First-principles data

We ran r²SCAN+rVV10 on ordered In0.5Ga0.5PS4 (P222) and found that its electron mass (along b) is 1.8 m_e, its electron mass (along c) is 7.9 m_e and its electron mass (along a) is 35 m_e.
We ran r2SCAN on ScZrCoIr (F-43m) and found that its nearest neighbours (Sc–Co) is 2.79 Å, its nearest neighbours (Sc–Ir) is 2.79 Å and its nearest neighbours (Zr–Co) is 2.79 Å.
We ran r2SCAN on RuPd2Pt (P4mm) and found that its elastic constant (C11) is 386 GPa, its elastic constant (C12) is 144 GPa, its elastic constant (C13) is 186 GPa, its elastic constant (C33) is 313 GPa, its elastic constant (C44) is 111 GPa and its elastic constant (C66) is 86.8 GPa.
We ran r2SCAN on the 193Ir Mössbauer spectrum of HfVIr (Imma) and found that its isomer shift against Ir metal (Ir) is 1.68 mm/s.
When Ca2NbNi3As4 (P-4m2) is calculated with r2SCAN, the formation energy is -0.7 eV/atom.
When MgIn2N2 (R-3m) is calculated with r2SCAN, the distance to the next valence band is 0.29 eV.
When PrTiGe (P4/nmm) is calculated with r2SCAN (remark: 4f moments left out), the log moment slope with log volume is 0.25 and the hydrostatic bulk modulus is 72.3 GPa.
When PdTeI6 (C2/m) is calculated with r²SCAN+rVV10, the mean Bader basin volume (Pd) is 20.2 Å³, the mean Bader basin volume (Te) is 23.3 Å³ and the mean Bader basin volume (I) is 45.3 Å³.
We ran r2SCAN on BaAu4In3 (P4/mmm) and found that its colour CIELAB (L*) is 89, its colour CIELAB (a*) is 1, its colour CIELAB (b*) is 0.00 and its colour CIELAB (C*) is 1.
When BaMg2Au2 (I4/mmm) is calculated with r2SCAN, the bulk modulus is 48 GPa.
We ran r2SCAN on Ba12Ga7O (R-3) and found that its mean Bader basin volume (Ba) is 36.0 Å³, its mean Bader basin volume (Ga) is 44.6 Å³ and its mean Bader basin volume (O) is 17.5 Å³.
When AgAu4Zn2Si (R-3m) is calculated with r2SCAN, the width of hyperbolic range is 0.00 eV and the mean interband ε2 from 800 to 2500 nm is 51.
We ran r2SCAN on Y3Al2 (P4/mbm) and found that its resistivity times mean free path along worst axis is 33.2 ×10⁻¹⁶ Ω m².
We ran r2SCAN on Sr2CaMg3Sn4 (P-4m2) and found that its plasma frequency is 3.70 eV, its rms Fermi velocity is 7.36 ×10⁵ m/s, its resistivity times mean free path is 35.6 ×10⁻¹⁶ Ω m², its lowest plasma frequency is 0.56 eV, its highest plasma frequency is 4.51 eV and its resistivity times mean free path along best axis is 24.4 ×10⁻¹⁶ Ω m².
We ran r²SCAN+rVV10 on RbMnPuSe3 (P21/m) and found that its distance to the next valence band of its spin is 0.21 eV.
We ran r²SCAN+rVV10 on Y5Zn2Te2 (Cmcm) and found that its mean Bader charge (Y) is 1.34 e, its mean Bader charge (Zn) is -1.67 e and its mean Bader charge (Te) is -1.69 e.
When RbBa2MnCl8 (P-1) is calculated with r²SCAN+U+rVV10, the quadrupole coupling size (Ba) is 41.8 MHz, the highest NQR line (Ba) is 22.8 MHz, the field gradient Vzz (Mn) is -1.45 ×10²¹ V/m², the field gradient's asymmetry (Mn) is 0.19, the quadrupole coupling size (Mn) is 11.6 MHz and the highest NQR line (Mn) is 3.45 MHz.
We ran r2SCAN on the 151Eu Mössbauer parameters of Eu3Ga2 (C2/c) and found that its mean isomer shift against EuF3 is -6.9 mm/s.
We ran r2SCAN on Hf4NiZn (P4/mcc) and found that its permittivity at 633 nm (ε1) is -6.9 and its permittivity at 633 nm (ε2) is 18.
When BiSb2As (R3m) is calculated with r²SCAN+rVV10, the shear modulus is 15.6 GPa, the Young's modulus is 40.0 GPa, the Poisson ratio is 0.28, the density is 7.11 g/cm³, the hydrostatic bulk modulus is 27.1 GPa and the universal anisotropy index is 1.4.
We ran r2SCAN on NaZn13-type BaCu13 and found that its electrons per atom (filled shells, Ba 5p) is 6.0, its band centre from the Fermi level (filled shells, Ba 5p) is -13.18 eV, its electrons per atom (filled shells, Cu 3d) is 9.8 and its band centre from the Fermi level (filled shells, Cu 3d) is -3.01 eV.
When CsCaYF6 (Imma) is calculated with r2SCAN, the nearest neighbours (Y–F) is 2.16 Å, the nearest neighbours (Ca–F) is 2.19 Å and the nearest neighbours (Cs–F) is 2.88 Å.
When Ca2RuZn2 (Immm) is calculated with r2SCAN, the unscreened plasma energy of free electrons is 4.37 eV, the least unscreened plasma energy over polarisations is 2.65 eV, the lowest plasmon is 5.69 eV, the plasmonic quality −ε1/ε2 at 633 nm is 0.10, the sunlight absorbed by an opaque piece is 43 % and the daylight through a 10 nm film is 26 %.
We ran HSE06 on Ca2PtRhO6 (C2/m) and found that its sizes of the largest moments within atomic spheres (Rh) is 0.54 μB and its sizes of the largest moments within atomic spheres (O) is 0.12 μB.
We ran r2SCAN on Zr5Ge2Te (I4/mcm) and found that its states at the Fermi level is 0.57 per eV per atom.
Experiment gives AgGaS2 (Pna21) a band gap of 2.7 eV (nanostructure, 295 K, optical absorption). When orthorhombic AGS is calculated with HSE06, the computed least direct gap is 2.39 eV and the computed band gap with spin-orbit coupling is 2.38 eV.
When EuAl2Ge (Pnma) is calculated with r2SCAN, the mean Bader charge (Eu) is 1.24 e, the mean Bader charge (Al) is 0.50 e and the mean Bader charge (Ge) is -2.24 e.
We ran r²SCAN+U on CuMnCr2O6 (R3) and found that its magnetic moment is 0.8 μB/atom.
We ran r2SCAN on La6Ag5Al (Cmmm) and found that its unscreened plasma energy of free electrons is 3.05 eV, its lowest plasmon is 10.97 eV, its plasmonic quality −ε1/ε2 at 633 nm is 0.37, its sunlight absorbed by an opaque piece is 41 %, its daylight through a 10 nm film is 33 % and its width of hyperbolic range is 0.00 eV.
When Ba6N3Br2Cl (C2/m) is calculated with r²SCAN+rVV10, the electrons per atom (filled shells, Ba 5p) is 6.0, the band centre from the valence band top (filled shells, Ba 5p) is -12.63 eV, the electrons per atom (filled shells, N 2p) is 4.8, the band centre from the valence band top (filled shells, N 2p) is -0.50 eV, the electrons per atom (filled shells, Br 4p) is 5.7 and the band centre from the valence band top (filled shells, Br 4p) is -4.25 eV.
When W4Fe2C (Fd-3m) is calculated with r2SCAN, the mean Bader charge (W) is 0.52 e, the mean Bader charge (Fe) is -0.13 e and the mean Bader charge (C) is -1.80 e.
We ran r2SCAN on YScInGa (P4mm) and found that its interband ε2 (3 eV) is 13 and its interband ε2 (5 eV) is 8.1.